Calculated properties

formula; symmetry; system; functional; remark; result; expt.
AgAlTiSe₄ (silver aluminum titanium selenide); I4̄, #82; -; SevenNet-l3i5+D3(BJ) (machine-learned potential); -; V/N 25.1 Å³/atom; -
CoNi₅ intermetallic; P4/mmm, #123; -; PET-OMat-S (machine-learned potential); -; "polycrystalline shear modulus in the Voigt-Reuss-Hill approximation 95.17 GPa; VRH-averaged elastic modulus E 246.5 GPa; stiffness matrix element C11 361.1 GPa; stiffness matrix element C12 84.66 GPa; stiffness matrix element C13 158.6 GPa; stiffness matrix element C33 279.4 GPa"; -
Pb₃Y₂MoO₉ (lead yttrium molybdenum oxide); P3̄m1, #164; -; PBEsol; -; enthalpy of formation -2.15 eV per atom; -
Cs₂FeF₆ (cesium iron fluoride); P3̄m1, #164; antiferromagnetic order between adjacent (0001) planes; PBEsol; -; net magnetic moment μ 0.11 μB/atom; -
La2Co2Pb; R-3m; -; HSE06; -; theoretical band gap 0.00 eV; -
zircon-type LuVO4; I41/amd; -3% biaxial strain in the (001) plane; HSE06; -; theoretical band gap 4.53 eV; unstrained LuVO4 (I41/amd): band gap 3.79 eV (normal-incidence reflectance maximum)
Sc4AuAg2Cd; R-3m; +3% uniaxial strain along [0001], other dimensions held; r2SCAN; -; "N(E) within ~0.2 eV of E_F 0.739 states/eV per atom; strain energy 8.727 meV atom⁻¹; uniaxial stress (+ tensile, − compressive) 4.330 GPa"; -
PbSrTi₂O₆ (lead strontium titanium oxide); P4/mmm, #123; under an applied pressure of 6 GPa; HSE06; -; theoretical band gap 3.21 eV; Pb0.5Sr0.5TiO3 (alloy): optical gap 3.55 eV (film)
Pd₂CoNiSb₈ (palladium cobalt nickel antimonide); P1̄, #2; biaxially strained by -0.75% in the (001) plane; HSE06; -; V/N 21.1 Å³/atom; -
Pd2AuIn4; C2/m; -; AM05; doubtful: it includes the strain energy of another functional's geometry; enthalpy of formation -0.34 eV per atom; -
Sc₂InGa₂N₅ (scandium indium gallium nitride); P1̄, #2; P1̄-type order, 44% pairs of dissimilar atoms; r2SCAN; doubtful: it includes the strain energy of another functional's geometry; enthalpy of formation -0.89 eV per atom; -
LaTeO; Cmce, #64; -; TASK; doubtful: so small a gap may close between the k-points; "photon energy at which the absorption coefficient reaches 10 μm⁻¹ 1.370 eV; power reflection coefficient at 589 nm 30.79 %; index of refraction at 589 nm 2.756; extinction coefficient at 589 nm 1.350; index of refraction at 193 nm 2.197; extinction coefficient at 193 nm 1.184"; -
SmPt₂Zn₂ intermetallic; P4/mmm, #123; -; r2SCAN; doubtful: the run may have ended in a false, metastable or unconverged electronic or spin state; "N(E) within ~0.2 eV of E_F 1.302 states/eV per atom; spin polarization near E_F 71.13 %"; -
NbAs (niobium arsenide); Pnma, #62; -; r2SCAN; -; V/N 18.1 Å³/atom; NbAs (I41md): volume 17.39 Å³/atom (diffraction)
BaSe2S; P-421m; -; PBEsol; -; effective mass of electrons 0.40 m_e; -
ZnHg₂S₂Se; Cmc2₁, #36; -; PBEsol; doubtful: the gap is so narrow that the bands may be crossed or inverted; theoretical band gap 0.04 eV; -